crystal, symmetry, system, functional, remark, result, observed
Sn2SSe, Pmn21, -, rev-vdW-DF2, -, volume 26.1 Å³ per atom, -
alpha-quartz SiO₂, -, -, PBEsol, doubtful: it includes the strain energy of another functional's geometry, formation energy -2.86 eV per atom, "formation enthalpy = -911 kJ/mol, or -3.15 eV/atom (α quartz, 298.15 K)"
AgScSe₂, "P4/mmm, No. 123", -, PBE, -, density 5.988 g/cm³; mean distance to the nearest neighbour 2.756 Å; lattice constant a 3.954 Å; lattice constant c 5.513 Å; mean distance from the Sc site to its 6 nearest neighbours 2.783 Å, "AgScSe2 (orthorhombic, AgErSe2 type, P212121): density = 5.33 g/cm³ (X-ray density)"
LaPdGa6, P4/mmm, -, r²SCAN, -, density of states within about 0.2 eV of the Fermi level 0.291 states/eV per atom, -
InGa₂Al₂P₅, "Cm, No. 8", -, GFN1-xTB (tight binding), -, bulk modulus 71 GPa, -
TiMoCoAl, "Pmmm, No. 47", +3% (010) biaxial strain, PBE, -, volume 14.5 Å³ per atom, -
cubic spinel ZnGa₂O₄, -, -, LDA, doubtful: it includes the strain energy of another functional's geometry, formation energy -2.15 eV per atom, -
Cd5Mg3Te8, Cm, -, PBE, -, density 4.832 g/cm³; mean distance to the nearest neighbour 2.835 Å; lattice constant a 30.47 Å; lattice constant b 4.661 Å; lattice constant c 8.041 Å; β of the conventional cell 94.92 °, -
La2Sn, P63/mmc, -, r²SCAN, -, formation energy -0.69 eV per atom, -
Ni3Fe, R-3m, -, r²SCAN, -, magnetic moment 1.26 μB per atom, "Ni3Fe (Cu3Au type, Pm-3m): saturation moment per atom = 1.2 μB (0 K, ordered state)"
In4TeSeS2, P3m1, P3m1 order with 0% unlike pairs, PET-OMAD-S (machine-learned potential), doubtful: it includes the strain energy of another functional's geometry, formation energy -0.43 eV per atom, -
As₂O₂BrI, "P4mm, No. 99", -, PBE+D3(BJ), -, volume 18.8 Å³ per atom, -
ZrTiO₄, "Pmn2₁, No. 31", +1% [100] uniaxial strain, rigid-ion Morse (force field), -, "energy relative to the unstrained cell 1.271 meV/atom; uniaxial stress, positive in tension 2.098 GPa", -
NaSnN, "P6₃mc, No. 186", -2% [0001] uniaxial strain, WC, -, theoretical band gap 1.11 eV, -
Zr₅NbC₃N₃, "P3m1, No. 156", -, MACE-MPA-0 (machine-learned potential), -, volume 12.4 Å³ per atom, -
Ni₃Sn₂Bi₂, "C2/m, No. 12", -1.5% (001) biaxial strain, PBEsol, -, lattice constant a 12.23 Å; lattice constant b 4.024 Å; lattice constant c 5.513 Å; density 10.57 g/cm³; mean distance to the nearest neighbour 2.605 Å; shortest distance from Sn to its first shell of neighbours 2.623 Å, -
SiGe, "Cm, No. 8", +2% (001) biaxial strain, Tersoff (force field), -, volume 21.9 Å³ per atom, -
B2 NiGa, -, -, PBEsol, -, bulk modulus 180 GPa, -
ZrSiC2, P3m1, P3m1 order with 38% unlike pairs, PBE, -, density 4.429 g/cm³; mean distance to the nearest neighbour 1.992 Å; lattice constant a 3.321 Å; lattice constant c 22.51 Å, -
orthorhombic LaTiO3, Pnma, "+1.5% biaxial strain in the (001) plane, other dimensions held", WC, "doubtful: the average over energy may be far from the value at the Fermi level itself, and can even change the other way", density of states within about 0.4 eV of the Fermi level 0.449 states/eV per atom, -
NaLi3H4, Pmmm, -0.75% biaxial strain in the (100) plane, HSE06@PBE, -, theoretical band gap 4.40 eV, -
TlRbNiF₄, "I4mm, No. 107", -, PBEsol, -, largest spin moment on one atom 1.695 μB, -
HfGeO₄, "R-3m, No. 166", at the lattice parameters of HfZrO₄, PBE, -, mean distance to the nearest neighbour 2.181 Å; mean distance from the Ge site to its 8 nearest neighbours 2.182 Å, -
TiSe₂, -, "sheet, ε_biax = -0.5% in plane", GFN1-xTB (tight binding), doubtful: the gap is so narrow that the bands may be crossed or inverted, theoretical smallest direct gap 0.145 eV, -
Al2SbAs, P-4m2, -, PBE, -, transverse speed of sound in a polycrystal 2.932 km/s; elastic Debye temperature 324.1 K, -
ScTiO₃, "R3m, No. 160", -, PBEsol, -, volume 11.8 Å³ per atom, -
La3TaO7, C2221, -, PBEsol, -, formation energy -3.47 eV per atom, -
CdSSe4, Pmn21, +1.6% uniaxial strain along [100], HSE06@PBE, -, theoretical smallest direct gap 1.345 eV, -
GeSi₄C₄Sn, "P3m1, No. 156", -, SevenNet-0 (machine-learned potential), without LO-TO splitting, highest zone-center phonon 827 cm⁻¹, -
c-BN, -, -, rev-vdW-DF2, -, theoretical smallest direct gap 8.814 eV, "BN (hexagonal (h-BN), P63/mmc): smallest direct gap = 6.4 eV (film, 300 K, photocurrent spectroscopy)"
SnSi₃Ge₄, "P-43m, No. 215", -0.75% (111) biaxial strain, B3PW91, -, theoretical band gap 1.40 eV, -
InAlSb2, Cm, on the lattice of InGaSb2, AM05, doubtful, mean Fermi velocity 8.911 10⁵ m/s, -